DFT results

DFT-r2SCAN gives ZrTa<sub>3</sub>C<sub>4</sub> (I4/mmm) a volume of 11.5 Å³/atom.
DFT-r2SCAN predicts that OsAs12O20 (I23) has a volume of 12.8 Å³/atom.
DFT-r2SCAN gives SnGe<sub>2</sub>O<sub>6</sub> (C2/c) (no spin) a volume of 13.3 Å³/atom.
DFT-r2SCAN predicts that Sr4Nb25O40 (P2/m) has a volume of 12.8 Å³/atom.
rev-vdW-DF2 gives PtGeSe (Pca21) a volume of 18.8 Å³/atom. Experiment gives it a volume of 18.24 Å³/atom (diffraction).
DFT-r2SCAN gives BaZn<sub>2</sub>O<sub>3</sub> (Cmc2<sub>1</sub>) a volume of 14.9 Å³/atom.
DFT-r2SCAN gives ThNiGe<sub>3</sub> (P2/m) a volume of 18.9 Å³/atom.
HSEsol gives Sc<sub>2</sub>GeTe<sub>4</sub> (C2/m) a volume of 28.7 Å³/atom.